DFT results

Compound	Symmetry	Case	Theory	Remark	Result	lab value
TiPdAl	P63/mmc	-	DFT (r2SCAN)	-	a-axis length 4.453 angstrom; lattice parameter c 5.313 angstrom; volumetric mass density 6.596 g cm⁻³; average distance from each atom to its closest neighbor 2.600 angstrom; closest atom–atom distance 2.571 angstrom	-
La2Cu2O5	Pbam	Ge_Cu center, 1 in 8	DFT (r2SCAN)	-	a-axis length 5.461 angstrom; unit-cell edge length b 10.55 angstrom; lattice parameter c 3.925 angstrom; average distance from the dopant site to its 4 nearest neighbors 1.825 angstrom; change in cell volume per atom 1.646 %	-
Sc8SiAs3Te4	R-3m	S_Te center (site 1 of 2), 1 in 8	DFT (r2SCAN)	-	a-axis length 7.935 angstrom; lattice parameter c 19.82 angstrom; average distance from the dopant site to its 6 nearest neighbors 2.830 angstrom; change in cell volume per atom -1.967 %	-
Fe3Pt2Ni5	P4/mmm	-	DFT (PBEsol)	-	a-axis length 2.579 angstrom; lattice parameter c 17.66 angstrom	-
ScIn3Al4N8	C2	-	hybrid DFT (HSE06)	-	a-axis length 6.632 angstrom; unit-cell edge length b 9.132 angstrom; lattice parameter c 6.632 angstrom	-
YNi5B2	Immm	Zr_Y center, 1 in 4	DFT (r2SCAN)	-	a-axis length 3.435 angstrom; unit-cell edge length b 6.101 angstrom; lattice parameter c 8.293 angstrom; average distance from the dopant site to its 18 nearest neighbors 2.881 angstrom; change in cell volume per atom -1.414 %	-
NbIrCo4	F-43m	Ni_Co center, 1 in 16	DFT (r2SCAN)	-	a-axis length 6.669 angstrom; average distance from the dopant site to its 6 nearest neighbors 2.374 angstrom; change in cell volume per atom -0.195 %	-
Rh3In	I4/mmm	Tl_In center, 1 in 8	DFT (r2SCAN)	-	a-axis length 3.965 angstrom; lattice parameter c 7.695 angstrom; average distance from the dopant site to its 12 nearest neighbors 2.798 angstrom; change in cell volume per atom 0.396 %	-
Ge3PO4F3	P1	S_O center (site 3 of 4), 25% S	DFT (PBEsol)	-	a-axis length 4.638 angstrom; unit-cell edge length b 7.494 angstrom; lattice parameter c 7.011 angstrom; mean shortest interatomic distance from the doping site 2.032 angstrom; change in cell volume per atom 4.766 %	-
silicon(IV) oxide (SiO2)	C2/c	-	hybrid DFT (HSE06)	-	a-axis length 14.00 angstrom; unit-cell edge length b 5.010 angstrom; lattice parameter c 8.885 angstrom; conventional-cell β 129.0 °	-
MgYCuP2	P3m1	In_Mg center, 1 in 9	DFT (r2SCAN)	-	a-axis length 4.009 angstrom; lattice parameter c 6.903 angstrom; average distance from the dopant site to its 4 nearest neighbors 2.550 angstrom; change in cell volume per atom 1.643 %	-
IrSn4	C2/m	-	DFT (r2SCAN)	-	a-axis length 8.974 angstrom; unit-cell edge length b 8.974 angstrom; lattice parameter c 5.769 angstrom	-
Zr3C2N	C2/m	-	DFT (r2SCAN)	-	a-axis length 5.726 angstrom; unit-cell edge length b 3.305 angstrom; lattice parameter c 8.098 angstrom; volumetric mass density 6.754 g cm⁻³; average distance from each atom to its closest neighbor 2.317 angstrom; mean Zr–neighbor distance (6 nearest neighbors) 2.338 angstrom	-
Sc8As3SeS4	R-3m	I_S center (site 1 of 2), 1 in 8	DFT (r2SCAN)	-	a-axis length 7.626 angstrom; lattice parameter c 18.66 angstrom; average distance from the dopant site to its 6 nearest neighbors 2.922 angstrom; change in cell volume per atom 2.632 %	-
MgCd2Zn3S6	Cm	-	DFT (r2SCAN)	-	a-axis length 14.61 angstrom; unit-cell edge length b 3.942 angstrom; lattice parameter c 9.483 angstrom	-
Y2IrNi3As4	P-4m2	Si_As center (site 1 of 3), 1 in 16	DFT (r2SCAN)	-	a-axis length 4.134 angstrom; lattice parameter c 9.509 angstrom; average distance from the dopant site to its 4 nearest neighbors 2.315 angstrom; change in cell volume per atom -0.699 %	-
andalusite (Al2SiO5)	-	Al-site Bi (6-fold site), 1 in 8	hybrid DFT (HSE06)	-	a-axis length 8.123 angstrom; unit-cell edge length b 8.109 angstrom; lattice parameter c 5.655 angstrom; change in cell volume per atom 8.692 %	-
YbH2O2Cl	P2_1/m	Hf_Yb center, 8.33% Hf	DFT (r2SCAN)	-	a-axis length 6.182 angstrom; unit-cell edge length b 3.538 angstrom; lattice parameter c 6.598 angstrom; average distance from the dopant site to its 6 nearest neighbors 2.185 angstrom; change in cell volume per atom -0.402 %	-
Pb3HfZr2O9	P3m1	-	DFT (r2SCAN)	-	a-axis length 5.885 angstrom; lattice parameter c 7.313 angstrom	-
indium(II) telluride (InTe)	Fm-3m	-	DFT (r2SCAN)	-	a-axis length 6.228 angstrom	a = 6.18 Å (cubic rocksalt, 300 K, powder X-ray diffraction)
chalcopyrite CuGaSe2	I-42d	Hg substituting for Ga, 1 in 8	DFT (r2SCAN)	-	a-axis length 5.610 angstrom; lattice parameter c 11.26 angstrom; average distance from the dopant site to its 4 nearest neighbors 2.624 angstrom; change in cell volume per atom 1.464 %	-
Hf2S3Te	-	2D sheet	DFT (r2SCAN)	-	a-axis length 3.734 angstrom; unit-cell edge length b 6.449 angstrom; thickness d from the bottommost to the topmost atom 3.281 angstrom	-
La4AgZn2Al	R-3m	-	DFT (r2SCAN)	-	a-axis length 5.352 angstrom; lattice parameter c 26.26 angstrom	-
Ti5Sb	Cmmm	-	DFT (r2SCAN)	-	a-axis length 4.038 angstrom; unit-cell edge length b 13.18 angstrom; lattice parameter c 3.988 angstrom; volumetric mass density 5.651 g cm⁻³; average distance from each atom to its closest neighbor 2.838 angstrom; closest atom–atom distance 2.838 angstrom	-
TiCoAl4	-	thin film exposing the (010) face, about 10 Å thick (on the ordered crystal's own axes)	DFT (PBEsol)	-	a-axis length 3.812 angstrom; unit-cell edge length b 11.39 angstrom; average distance from each atom to its closest neighbor 2.512 angstrom; thickness d from the bottommost to the topmost atom 8.131 angstrom	-
Ta3Mo2Rh	P4/mmm	W_Mo center, 1 in 8	DFT (r2SCAN)	-	a-axis length 3.221 angstrom; lattice parameter c 9.537 angstrom; average distance from the dopant site to its 14 nearest neighbors 2.963 angstrom; change in cell volume per atom 0.104 %	-
FeNiAs	P-62m	Pt substituting for Ni, 1 in 9	DFT (PBEsol)	not the ground state	a-axis length 6.017 angstrom; lattice parameter c 3.513 angstrom; average distance from the dopant site to its 4 nearest neighbors 2.424 angstrom; change in cell volume per atom 2.551 %	-
YHfZn2	P4/mmm	Cd_Zn center, 1 in 16	DFT (r2SCAN)	-	a-axis length 3.406 angstrom; lattice parameter c 6.929 angstrom; average distance from the dopant site to its 13 nearest neighbors 3.146 angstrom; change in cell volume per atom 1.062 %	-
Pd2B	Pnnm	Ag_Pd center, 1 in 16	DFT (r2SCAN)	-	a-axis length 4.651 angstrom; unit-cell edge length b 5.234 angstrom; lattice parameter c 3.158 angstrom; average distance from the dopant site to its 3 nearest neighbors 2.282 angstrom; change in cell volume per atom 1.012 %	-
beta1-Cu3Al	Fm-3m	Ga_Al center, 1 in 8	DFT (r2SCAN)	-	a-axis length 5.784 angstrom; average distance from the dopant site to its 8 nearest neighbors 2.497 angstrom; change in cell volume per atom 0.103 %	-
Nb4FeP	P4/mcc	Ta_Nb center, 1 in 16	DFT (r2SCAN)	-	a-axis length 6.082 angstrom; lattice parameter c 5.099 angstrom; average distance from the dopant site to its 15 nearest neighbors 2.994 angstrom; change in cell volume per atom -0.032 %	-
Nb2AlC MAX phase	P6_3/mmc	F_C center, 1 in 8	DFT (r2SCAN)	-	a-axis length 3.076 angstrom; lattice parameter c 14.23 angstrom; average distance from the dopant site to its 6 nearest neighbors 2.350 angstrom; change in cell volume per atom 0.054 %	-